Simulation summary

Co2Al2Si (cobalt aluminum silicide) (P-3m1, trigonal) / r2SCAN / bulk modulus K 175 GPa
Y-Rh-Zn compound YRhZn (Cmcm, orthorhombic) / r2SCAN / bulk modulus K 110 GPa
BaFeP (P4/nmm) / r2SCAN+rVV10 / bulk modulus K 32 GPa
AsSeI (P21/c, monoclinic) / r2SCAN+rVV10 / bulk modulus K 15 GPa
WP4 (tungsten phosphide) (C2/c, monoclinic) / r2SCAN / bulk modulus K 152 GPa
La4AsP2N (Cmcm, orthorhombic) / r2SCAN+rVV10 / bulk modulus K 67 GPa
Sc-Pd-Pt compound ScPd2Pt (P4/mmm, tetragonal) / r2SCAN / bulk modulus K 178 GPa
VMoIrSi (vanadium molybdenum iridium silicide) (F-43m, cubic) / r2SCAN / bulk modulus K 273 GPa
Ta3SiC2 (P63/mmc, hexagonal) / r2SCAN / bulk modulus K 265 GPa
CuTi3Sn2(PO4)6 (P1, triclinic) / r2SCAN+U / bulk modulus K 51 GPa
B31 MnP / r2SCAN / bulk modulus K 106 GPa; vs experiment: bulk modulus = 116 GPa (MnP-type orthorhombic, high-pressure diffraction)
InPSe3S (P1, triclinic) / r2SCAN+rVV10 / bulk modulus K 24 GPa
Ti-Ta-Fe compound Ti3TaFe2 (P4/mmm, tetragonal) / r2SCAN / bulk modulus K 118 GPa
CaScPdPt (F-43m) / r2SCAN / bulk modulus K 101 GPa
Bi4InS7 (Cm) / r2SCAN+rVV10 / bulk modulus K 42 GPa
Cs3TiCl6 (cesium titanium chloride) (C2/c, monoclinic) / r2SCAN+U+rVV10 / bulk modulus K 20 GPa
Sr10Fe5WMo4O30 (P-1, triclinic) / r2SCAN+U / bulk modulus K 160 GPa
Sr-Y-Ag compound SrY2Ag (P4mm, tetragonal) / r2SCAN / bulk modulus K 35 GPa
V2WSe6 (vanadium tungsten selenide) (C2/m, monoclinic) / r2SCAN+rVV10 / bulk modulus K 39 GPa
Nb-Ni-Pt compound NbNiPt2 (Pmmn, orthorhombic) / r2SCAN / bulk modulus K 259 GPa
Zr-Zn-Ga compound Zr4ZnGa (I422, tetragonal) / r2SCAN / bulk modulus K 107 GPa
TiNi9Zn2 (P4/mmm) / r2SCAN / bulk modulus K 200 GPa
Ti-Nb-Rh compound TiNbRh2 (P4/mmm, tetragonal) / r2SCAN / bulk modulus K 222 GPa
Ti6Sn2As (titanium tin arsenide) (P-62m, hexagonal) / r2SCAN / bulk modulus K 126 GPa